* Fe$_2$AlCd$_{11}$ (Cm): MACE-MPA-0 (machine-learned potential) cell volume per atom 20.6 Å³/atom
* Au2SiO3 (Cc): GGA-PBEsol cell volume per atom 14.1 Å³/atom
* CuInSeS (Cc): LDA cell volume per atom 21.9 Å³/atom
* MgAg2SnTeSe3 (Cm): r²SCAN cell volume per atom 28.8 Å³/atom
* In$_2$GaAl$_2$Sb$_5$ (I$\bar{4}$m2): r²SCAN cell volume per atom 31.6 Å³/atom
* AlBN$_2$ (R3m): GGA-PBEsol cell volume per atom 8.2 Å³/atom
* Ni$_5$AuInCo (Immm): r²SCAN cell volume per atom 12.7 Å³/atom
* CaAg$_2$SiS$_4$ (I222): r²SCAN cell volume per atom 21.2 Å³/atom
* TaNbMo$_2$ (P4/mmm): r²SCAN cell volume per atom 16.6 Å³/atom
* SrAu$_2$SnS$_4$ (I222): r²SCAN cell volume per atom 25.8 Å³/atom
* KBa$_2$SbO (C2/m): r²SCAN cell volume per atom 30.8 Å³/atom
* aluminum orthoarsenate (Cmmm): vdW-DF3-opt1 cell volume per atom 9.2 Å³/atom [measured: AlAsO4 (P3121): volume 13.68 Å³/atom (diffraction)]
* CdZnSSe (Pm): Stillinger-Weber (force field) cell volume per atom 23.6 Å³/atom
* Ge$_2$Mg$_2$SeS$_2$Te (Cm): WC cell volume per atom 21.6 Å³/atom
* FrZnAs (P$\bar{6}$m2): GGA-PBEsol cell volume per atom 30.6 Å³/atom
* Y$_6$Ni$_3$PtAg$_6$ (P$\bar{6}$): SevenNet-0 (machine-learned potential) cell volume per atom 21.1 Å³/atom